First-principles data

Calculations on Hf2TiVS8 (Pm) with PBE yield a volumetric mass density of 4.409 g/cm3, a ⟨dNN⟩ of 2.355 Å, a cell length a of 4.991 Å, a lattice constant b of 4.913 Å, a unit-cell edge length c of 10.94 Å and a β (conventional cell) of 90.39 °.
With PBEsol, we obtain for CrCoTe2 (P-3m1, no. 164) a volumetric mass density of 7.974 g/cm3, a ⟨dNN⟩ of 2.662 Å, a cell length a of 4.051 Å, a unit-cell edge length c of 5.364 Å and an avg. NN distance at the Co site (8 neighbors) of 2.662 Å.
With PBEsol, we obtain for HfTiGe2 (Cmmm, no. 65) a volumetric mass density of 9.126 g/cm3, a ⟨dNN⟩ of 2.633 Å, a cell length a of 3.798 Å, a lattice constant b of 4.763 Å, a unit-cell edge length c of 7.477 Å and an avg. NN distance at the Ge site (12 neighbors) of 2.913 Å.
With PBEsol, we obtain for Li2NbSbSe6 (R-3, no. 148) a volumetric mass density of 5.339 g/cm3, a ⟨dNN⟩ of 2.568 Å, a cell length a of 6.554 Å, a unit-cell edge length c of 17.62 Å and an avg. NN distance at the Sb site (8 neighbors) of 2.821 Å.
With PBE, we obtain for Rb2WO4 (Fd-3m, no. 227) a volumetric mass density of 4.838 g/cm3, a ⟨dNN⟩ of 2.118 Å, a cell length a of 10.48 Å and an avg. NN distance at the Rb site (6 neighbors) of 2.915 Å.
With r²SCAN, we obtain for Sn3SeTe2 (P-3m1, no. 164) a volumetric mass density of 6.258 g/cm3, a ⟨dNN⟩ of 3.104 Å, a cell length a of 4.424 Å, a unit-cell edge length c of 10.81 Å and an avg. NN distance at the Sn site (6 neighbors) of 3.127 Å.
With rev-vdW-DF2, we obtain for CdSn2GeO4 (Cm, no. 8) a volumetric mass density of 6.339 g/cm3, a ⟨dNN⟩ of 2.105 Å, a cell length a of 4.907 Å, a lattice constant b of 4.651 Å, a unit-cell edge length c of 11.31 Å and a β (conventional cell) of 99.23 °.
With PBE, we obtain for delafossite InCuO2 a volumetric mass density of 6.137 g/cm3, a ⟨dNN⟩ of 1.938 Å, a cell length a of 3.360 Å, a unit-cell edge length c of 17.47 Å and an avg. NN distance at the In site (6 neighbors) of 2.213 Å. Experiment gives it a = 3.292, c = 17.388 Å (diffraction).
Calculations on In2GaSbAs2 (P3m1, no. 156) with PBEsol yield a volumetric mass density of 5.555 g/cm3, a ⟨dNN⟩ of 2.585 Å, a cell length a of 4.308 Å, a unit-cell edge length c of 10.62 Å and an avg. NN distance at the Sb site (4 neighbors) of 2.757 Å.
Calculations on rutile NbO2 (P42/mnm) with PBEsol yield a volumetric mass density of 5.932 g/cm3, a ⟨dNN⟩ of 2.013 Å, a cell length a of 4.923 Å, a unit-cell edge length c of 2.885 Å and an avg. NN distance at the Nb site (6 neighbors) of 2.043 Å. As measured, NbO2 (P42/mnm) has a density of 5.9 g/cm³ (rutile type) and a = 4.84, c = 2.99 Å (rutile type, powder).
Calculations on ilmenite (TiFeO3) with PBE yield a volumetric mass density of 4.793 g/cm3, a ⟨dNN⟩ of 1.936 Å, a cell length a of 5.084 Å, a unit-cell edge length c of 14.09 Å and a shortest Fe–X distance (X any atom) of 2.059 Å. In the lab, it shows a density of 4.7 g/cm³ (ilmenite, from specific gravity) and a = 5.093, c = 14.055 Å (ilmenite, 298 K, X-ray diffraction).
Calculations on Pb3Si3CGe5 (P3m1, no. 156) with PBEsol yield a volumetric mass density of 6.253 g/cm3, a ⟨dNN⟩ of 2.405 Å, a cell length a of 4.035 Å, a unit-cell edge length c of 20.36 Å and an avg. 1NN shell distance (Pb site) of 2.552 Å.
Calculations on rock salt ZnS (Fm-3m, no. 225) with PBEsol yield a volumetric mass density of 5.131 g/cm3, a ⟨dNN⟩ of 2.508 Å, a cell length a of 5.015 Å and a shortest Zn–X distance (X any atom) of 2.508 Å. In experiments on ZnS (phase not stated), the density is 4.1 g/cm³.
With PBEsol, we obtain for ScGa2In3N6 (Cm) a volumetric mass density of 6.143 g/cm3, a ⟨dNN⟩ of 2.028 Å, a cell length a of 12.54 Å, a lattice constant b of 3.393 Å, a unit-cell edge length c of 8.045 Å and a β (conventional cell) of 104.5 °.
With PBEsol, we obtain for RhCoAl2 (P4/mmm, no. 123) a volumetric mass density of 7.266 g/cm3, a ⟨dNN⟩ of 2.499 Å, a cell length a of 2.918 Å, a unit-cell edge length c of 5.793 Å and an avg. NN distance at the Rh site (8 neighbors) of 2.566 Å.
With PBEsol, we obtain for SrIn4 (I4/mmm, no. 139) a volumetric mass density of 6.375 g/cm3, a ⟨dNN⟩ of 3.017 Å, a cell length a of 4.861 Å, a unit-cell edge length c of 12.06 Å and an avg. 1NN shell distance (In site) of 2.910 Å.
With LDA, we obtain for HfAlTaN3 (P3m1, no. 156) a volumetric mass density of 11.85 g/cm3, a ⟨dNN⟩ of 2.104 Å, a cell length a of 3.033 Å, a unit-cell edge length c of 7.535 Å and an avg. NN distance at the Al site (6 neighbors) of 2.073 Å.
Calculations on B2 NiAl (Pm-3m, no. 221) with PBEsol yield a volumetric mass density of 6.069 g/cm3, a ⟨dNN⟩ of 2.479 Å, a cell length a of 2.862 Å and an avg. NN distance at the Ni site (8 neighbors) of 2.479 Å. Experiment gives it a density of 5.9 g/cm³ (B2) and a = 2.89 Å (β, cP2).
Calculations on Ba3Fe2O5S (P4/mmm, no. 123) with PBEsol yield a volumetric mass density of 5.975 g/cm3, a ⟨dNN⟩ of 2.278 Å, a cell length a of 3.919 Å, a unit-cell edge length c of 11.51 Å and an avg. NN distance at the S site (22 neighbors) of 3.753 Å.
Calculations on GeSc2Sb2Te7 (P3m1, no. 156) with rVV10 yield a volumetric mass density of 5.695 g/cm3, a ⟨dNN⟩ of 2.969 Å, a cell length a of 4.274 Å, a unit-cell edge length c of 23.95 Å and an avg. NN distance at the Sc site (6 neighbors) of 2.978 Å.
Calculations on SnSi3 (P-4m2, no. 115) with PBEsol yield a volumetric mass density of 3.627 g/cm3, a ⟨dNN⟩ of 2.432 Å, a cell length a of 4.025 Å, a unit-cell edge length c of 5.736 Å and an avg. NN distance at the Sn site (4 neighbors) of 2.556 Å.
Calculations on Ta4C3Si (P63/mmc, no. 194) with PBEsol yield a volumetric mass density of 13.38 g/cm3, a ⟨dNN⟩ of 2.250 Å, a cell length a of 3.159 Å, a unit-cell edge length c of 22.63 Å and an avg. 1NN shell distance (Ta site) of 2.209 Å.
Calculations on cubic PbTiO3 (Pm-3m, no. 221) with PBEsol yield a volumetric mass density of 8.345 g/cm3, a ⟨dNN⟩ of 2.123 Å, a cell length a of 3.921 Å and an avg. NN distance at the Pb site (12 neighbors) of 2.773 Å. Experiment gives it a = 3.964 Å (cubic perovskite, cubic phase). Experiment gives PbTiO3 (tetragonal, P4mm) a density of 7.999 g/cm³ (single crystal).
Calculations on Cs2CuInBr6 (P4/mmm, no. 123) with PBEsol yield a volumetric mass density of 4.957 g/cm3, a ⟨dNN⟩ of 2.862 Å, a cell length a of 5.390 Å, a unit-cell edge length c of 10.65 Å and an avg. NN distance at the Cu site (6 neighbors) of 2.672 Å.